Calculated properties

| formula | symmetry | system | functional | result | lab value |
|---|---|---|---|---|---|
| low quartz (SiO2) | - | -1.2% biaxial strain in the (10-10) plane | vdW-DF-cx | volume per atom 11.7 Å^3/atom | unstrained SiO2 (P3221): volume = 12.54 Å³/atom (diffraction) |
| BeCo | Pm-3m | - | DFT-PBEsol | DOS within ~0.2 eV of E_F 0.900 states/eV per atom; average v_F 3.629 10⁵ m/s; near-E_F spin polarization -54.02 %; largest local spin magnetic moment μ_spin 0.407 μ_B; direction-averaged Drude plasma frequency 7.176 eV; orientation-averaged ρλ product 4.740 10⁻¹⁶ Ω m² | - |